{"formula": "K₂CdGeTe₄", "sg": "I-42m", "xc": "r²SCAN+rVV10", "average volume per atom [Å³/atom]": 32.7}
{"formula": "Li3Pu2Cl8", "sg": "P-1", "xc": "r²SCAN", "average volume per atom [Å³/atom]": 24.1}
{"formula": "orthorhombic La2CoO4", "sg": "Cmce", "xc": "r²SCAN+U", "average volume per atom [Å³/atom]": 13.9, "expt.": "volume = 13.50 Å³/atom (diffraction)"}
{"formula": "FePdO4", "sg": "I41md", "xc": "r²SCAN+U", "average volume per atom [Å³/atom]": 10.3}
{"formula": "Cs3AgCd2F9", "sg": "P-3m1", "xc": "r²SCAN", "average volume per atom [Å³/atom]": 17.8}
{"formula": "TlAuSe", "sg": "Pmma", "xc": "r²SCAN+rVV10", "average volume per atom [Å³/atom]": 27.2}
{"formula": "Li3CeTe3", "sg": "R-3", "xc": "r²SCAN+rVV10", "average volume per atom [Å³/atom]": 29.0}
{"formula": "CsK2CuF6", "sg": "P21/c", "xc": "r²SCAN", "average volume per atom [Å³/atom]": 17.8}
{"formula": "arsenopyrite-type rhodium diantimonide", "xc": "r²SCAN", "average volume per atom [Å³/atom]": 22.2, "expt.": "volume = 21.58 Å³/atom (diffraction)"}
{"formula": "MnRuRhAl", "sg": "F-43m", "xc": "r²SCAN", "average volume per atom [Å³/atom]": 13.4}
{"formula": "MgIr₃B₄", "sg": "Cmcm", "xc": "r²SCAN", "average volume per atom [Å³/atom]": 10.7}
{"formula": "C12H9GdN2O8", "sg": "Cc", "xc": "r²SCAN+rVV10", "average volume per atom [Å³/atom]": 10.1}